Compound  Space group  Case  Method  Remark  Computed band gap [eV]  observed
YAgSe<sub>2</sub>(001)  P2<sub>1</sub>2<sub>1</sub>2<sub>1</sub>  13.6 Å film  optB88-vdW  -  1.46  -
Pd<sub>8</sub>SbP<sub>2</sub>(100)  C2/m  7.1 Å film  GGA-PBEsol  -  0.00  -
ZnHgSe2  Cm  -  HSEsol  -  0.81  -
ordered CuBr<sub>0.5</sub>Cl<sub>1.5</sub>  Pm  -  HSE06+D3(BJ)  -  1.69  -
CoPtNi<sub>3</sub>Al<sub>3</sub>  Amm2  -  HSE  -  0.00  -
TiS<sub>2</sub>  P6<sub>3</sub>mc  isolated sheet, 2 layers  HSE06+D3  -  0.67  TiS2 (P-3m1): band gap = 1.0 eV (film, 1 layer, ARPES)
LaZnNiGe<sub>2</sub>  I-4m2  -  HSE  -  0.00  -
KRhF<sub>6</sub>  -  thin film exposing the (11-20) face, about 8 Å thick, with Br for the outermost F  HSE  doubtful: a missing or small moment may come from starting with too little spin, or none  1.13  -
AgAl<sub>8</sub>(101)  I4/mmm  10.9 Å film  r²SCAN+SOC  -  0.00  -
Rh<sub>2</sub>PtIn  I4/mmm  -  HISS  -  0.00  -
Ti5Mo  Cmmm  -  HSE  -  0.00  -
BeZn<sub>2</sub>Se<sub>3</sub>  P3m1  -  PBE0+SOC  -  3.44  -
CsPbAs(010)  R3m  19.6 Å film  HSE  -  0.70  -
Ga8Te3Se5  Cm  sheet, 1 layer  HSE06+D3  -  2.33  -
YBr<sub>3</sub>  R-3  isolated sheet, 1 layer  HISS  -  5.92  -
UPb<sub>2</sub>(100)  Cmmm  9.0 Å film  DFT-LDA  -  0.00  -
Ru<sub>2</sub>ZnAl<sub>3</sub>(101)  P4/mmm  11.7 Å film  r²SCAN+SOC  -  0.00  -
PdGaF<sub>6</sub>(010)  P-1  11.2 Å film  r²SCAN  -  0.00  -
Ta<sub>2</sub>WMn(110)  P4/mmm  8.8 Å film  WC  -  0.00  -
Zr3RhNi2Ga3  P-62m  (10-10) surface, 17.9 Å film  HSE  -  0.00  -
V<sub>6</sub>Ga<sub>2</sub>C  I4/mmm  -  PBEsol+DMFT  -  0.00  -
CoPt2Pd2  I4/mmm  (110) surface, 5.7 Å film  HSE  -  0.00  -
Ag<sub>2</sub>HgGeSeTe<sub>3</sub>(010)  Cm  8.9 Å film  HSE  -  1.62  -
Pd<sub>4</sub>As(001)  P-42<sub>1</sub>c  5.7 Å film  HSEsol  -  0.00  -